When indium orthoniobate in #65 (+2% (001) biaxial strain, out-of-plane dimension fixed) is calculated with LDA, the calculated bandgap is 1.79 eV.

When high quartz (silicon(IV) oxide) is calculated with GGA-PBE, the average volume per atom is 14.0 Å³/atom. In experiments on it, the volume is 13.23 Å³/atom (diffraction).

When Mg$_5$CdO$_6$ in #12 ((001) biaxial strain, ε = +0.75%) is calculated with GGA-PBEsol, the hole effective mass (harmonic mean over directions) is 1.302 mₑ, the E$_{strain}$ is 1.059 meV atom⁻¹ and the mean in-plane stress σ$_∥$ (positive = tensile) is 2.513 GPa.

When Y$_3$ScO$_6$ in #146 ((10$\bar{1}$0) biaxial strain, ε = +1%) is calculated with GGA-PBEsol, the c-axis length is 14.83 Å, the crystallographic density D$_x$ is 4.953 g cm⁻³, the nearest-neighbor distance averaged over all atoms is 2.162 Å, the distance from oxygen to the closest atom in its first coordination shell is 2.094 Å, the longest O–neighbour distance in the first coordination sphere is 2.357 Å and the ε$_{zz}$ (z normal to the (10$\bar{1}$0) plane) is -0.836 %.